DFT-PBE gives dichromium pentafluoride in C2/c (under uniaxial strain of -2.25% in the [010] direction, other dimensions fixed) a calculated energy band gap of 0.3 eV.

DFT-PBEsol predicts that cooperite (platinous sulfide) ((100) in-plane biaxial strain of +1%) has a strain energy per atom of 3.380 meV per atom and an average in-plane normal stress (+ tensile, − compressive) of 2.965 GPa.

DFT (LDA) gives lithium orthoarsenate in Pnma (same cell size and shape as Li$_3$PO$_4$) an average electron effective mass of 0.64 m_0.

PET-MAD-S 1.6 (machine-learned potential) gives Rb₂NaBiF₆ (rubidium sodium bismuth fluoride) in P4/mmm, tetragonal a ΔE$_f$ of -2.8 eV per atom.

DFT-PBE gives HfSi$_2$O$_6$ in C222 (-2% uniaxial deformation along [010]) a V/N of 17 Å^3/atom.

WC gives Ta$_2$W$_3$NbC$_6$ (tantalum tungsten niobium carbide) in Cm a calculated energy band gap of 0.0 eV.

DFT (LDA) predicts that R8 germanium (remark: doubtful: it includes the strain energy of another functional's geometry) has a relative energy ΔE vs. the lonsdaleite-type polymorph of 98.93 meV per atom.

PBE+D3(BJ) gives CaBiS$_2$F in P4/nmm a mass per unit volume of 5.222 g/cm3, an average distance from each atom to its closest neighbor of 2.510 Å, a lattice parameter a of 3.923 Å, a c of 13.73 Å and an average nearest-neighbor distance at the 4-coordinate Ca site of 2.366 Å.

PET-OMat-S (machine-learned potential) predicts that Al$_6$N$_5$P in Cm has a V/N of 12 Å^3/atom.

DFT-PBE gives dimanganese antimonide in P4/nmm (remark: not the ground state) a DOS within ~0.2 eV of E$_F$ of 0.902 states/eV per atom, a spin polarization around the Fermi energy of -16.25 % and a largest local spin magnetic moment μ$_{spin}$ of 2.887 μ_B. In experiments on it, the ordered moment is 2.1 μB (for Mn, site I, neutron diffraction).

DFT-r2SCAN gives gamma-P3N5 in Imm2 a V/N of 9 Å^3/atom. When P3N5 (Imm2) is measured, the volume is 9.25 Å³/atom (diffraction).

vdW-DF predicts that L10 NiPt in P4/mmm has a V/N of 14 Å^3/atom.

DFT-PBE gives AgBiCrMoO$_8$ in I$\bar{4}$ ((110) in-plane biaxial strain of -3%) a V/N of 13 Å^3/atom.

PET-OMat-S (machine-learned potential) predicts that GaSb3As4 in R3m (remark: without LO-TO splitting) has a highest phonon wavenumber at q = 0 (without LO–TO splitting) of 266 cm⁻¹.

r2SCAN+rVV10 gives alpha-Bi2SeO5 in Aem2 a calculated energy band gap of 3.2 eV.

DFT-r2SCAN gives La$_2$CrO$_6$ (lanthanum chromium oxide) in I$\bar{4}$2m ((001) biaxial strain, ε$_∥$ = -1.5%, ε$_⊥$ = 0) a calculated smallest direct gap of 2.636 eV. In experiments on unstrained La2CrO6 (C2/c), the band gap is 2.39 eV (powder, diffuse reflectance absorption edge).

DFT-PBEsol gives Nb$_5$C$_2$N$_3$ in R$\bar{3}$m (remark: doubtful) a DOS within ~0.2 eV of E$_F$ of 0.404 states/eV per atom.

DFT-PBE gives the Ti-Pt-Pd compound TiPt$_2$Pd in P4mm (remark: doubtful) a DOS within ~0.2 eV of E$_F$ of 1.018 states/eV per atom.

DFT-PBE gives AgScO$_2$ (silver scandium oxide) in R3m a ΔE$_f$ of -2.2 eV per atom.

DFT-PBEsol gives OI-hafnium(IV) oxide ((001) in-plane biaxial strain of +1.6%) a lattice parameter a of 5.217 Å, a unit-cell edge length b of 5.333 Å, a c of 9.952 Å, a mass per unit volume of 10.10 g/cm3, an average distance from each atom to its closest neighbor of 2.086 Å and a minimum first-shell coordination distance d$_{min}$ of O of 2.042 Å. Experiment gives HfO2 (Pbca) a = 5.06, b = 10.017, c = 5.228 Å (diffraction, on the paper's own axes). Experiment gives unstrained HfO2 (phase not stated) a density of 10.108 g/cm³ (X-ray diffraction).

DFT-PBE gives Li$_2$NbSbO$_6$ in R$\bar{3}$ a lowest zone-centre optic mode frequency (negative when imaginary) of 112.0 cm⁻¹.

DFT-r2SCAN gives Ba$_2$TiRuO$_6$ (barium titanium ruthenium oxide) in P4/mmm ((001) in-plane biaxial strain of -3%) a magnetic moment of 0.2 μ_B/atom.

DFT (LDA) gives Ti$_3$PtSi$_4$ (titanium platinum silicide) in Pm ((001) biaxial strain, ε$_∥$ = +1.6%, ε$_⊥$ = 0) a DOS within ~0.2 eV of E$_F$ of 0.665 states/eV per atom.

SevenNet-l3i5 (machine-learned potential) predicts that ScAlSi$_2$O$_7$ in C2 ((100) in-plane biaxial strain of -0.75%) has a V/N of 11 Å^3/atom.

DFT (LDA) predicts that Pb$_5$Si$_3$C$_4$ in Pm has a DOS within ~0.4 eV of E$_F$ of 0.293 states/eV per atom.

DFT-r2SCAN predicts that Ba$_3$HfTi$_2$O$_9$ (barium hafnium titanium oxide) in Pmm2 (+0.8% uniaxial deformation along [010]) has a lattice parameter a of 4.053 Å, a unit-cell edge length b of 12.17 Å, a c of 4.120 Å, a mass per unit volume of 6.783 g/cm3, an average distance from each atom to its closest neighbor of 2.127 Å and a minimum first-shell coordination distance d$_{min}$ of O of 1.836 Å.

rVV10 gives AlV in P-6m2 a DOS within ~0.2 eV of E$_F$ of 0.713 states/eV per atom and an average electron speed at the Fermi level of 3.571 10⁵ m/s.

DFT-PBEsol predicts that Rb$_4$KNaAu$_2$O$_2$ in P4/mmm ((001) in-plane biaxial strain of -1.5%) has a V/N of 29 Å^3/atom.

CHGNet 0.3.0 (machine-learned potential) gives ScAl$_3$O$_6$ (scandium aluminum oxide) in Cm ((100) in-plane biaxial strain of +3.6%) a V/N of 11 Å^3/atom.

DFT-PBEsol predicts that D022 niobium trialuminide (+2.4% uniaxial deformation along [001]) has a calculated energy band gap of 0.0 eV. When unstrained NbAl3 (phase not stated) is measured, the band gap is 0 eV (metallic, no gap).

DFT-PBEsol predicts that cadmium metastannate in C2/m ((001) in-plane biaxial strain of -3.6%) has a maximum first-shell O–neighbour separation r$_{max}$ of 2.233 Å and a perpendicular strain ε$_⊥$ along the (001) normal of 5.167 %.

EAM (force field) predicts that the Ni-Cu-Al compound NiCu$_4$Al$_2$ in R3m (remark: doubtful: it relaxed to a cell whose proportions differ from the given one's by over 8%) has a G$_{VRH}$ of 22.14 GPa, a Young's modulus E in the Hill approximation of 60.76 GPa, a C$_{11}$ of 114.9 GPa, a C$_{12}$ of 60.88 GPa, a C$_{13}$ of 52.87 GPa and a C$_{33}$ of 154.0 GPa.